DFT results

Rh2BaAs2 in I4/mmm, lattice fixed to that of BaRh2P2 / PBEsol / near-Fermi-level density of states (DOS, window half-width ≈ 0.2 eV): 0.522 states/eV per atom
Al2AsSb in Pmn21, P = 1.5 GPa / PBEsol / min. optical phonon freq. at Γ (imag. as negative): 36.53 cm^-1 / lattice thermal conductivity (κxx + κyy + κzz)/3 at 300 K: 21.11 W/m-K / mean phonon thermal conductivity κph at 300 K, excluding phonon-isotope scattering: 21.35 W/m-K
PtAl in P4/mmm / PET-OMat-S (machine-learned potential) / maximum phonon frequency at Γ (simulation cell): 273.0 cm^-1
IrVZr in Imma / PBEsol / atomic volume: 16.1 Å3/atom
MoTiS4 in R3m, lattice fixed to that of ZrMoS4 / r²SCAN+D3(BJ) / near-Fermi-level density of states (DOS, window half-width ≈ 0.2 eV): 0.411 states/eV per atom
Zr2SSeTe2 in P3m1 / rev-vdW-DF2 / elastic stiffness constant C33: 39.31 GPa / elastic stiffness constant C44: 11.81 GPa / ν_VRH: 0.231
In2Te in C2/m, under biaxial strain of -4.5% in the (001) plane / SOGGA / atomic volume: 27.7 Å3/atom
MgPb2SnSe4 in P2/m / r2SCAN / maximum phonon frequency at Γ (simulation cell): 181.8 cm^-1
Hf4BN3 in Pm-3m / r2SCAN / formation energy per atom: -1.75 eV atom⁻¹
In7Sn2 in P-31m / PBEsol+SOC (remark: doubtful: it includes the strain energy of another functional's geometry) / formation energy per atom: -0.01 eV atom⁻¹
ZnRh4La2Ge3 in P-4m2 / HSE06 / formation energy per atom: -1.01 eV atom⁻¹
MoWNbS6 in Cm / r²SCAN+rVV10 / formation energy per atom: -1.12 eV atom⁻¹
TlScTe2 in R-3m / HSE06 / atomic volume: 31.8 Å3/atom
BaHfN2 in I-42d / PBEsol / formation energy per atom: -1.36 eV atom⁻¹
AlZn2Ti3 in P4/mmm / PBEsol (remark: without LO-TO splitting) / top zone-centre optical mode: 318 cm^-1
TeO2 in Ima2 / SevenNet-l3i5 (machine-learned potential) / atomic volume: 17.6 Å3/atom; vs measured: TeO2 (P41212): volume = 14.66 Å³/atom (diffraction)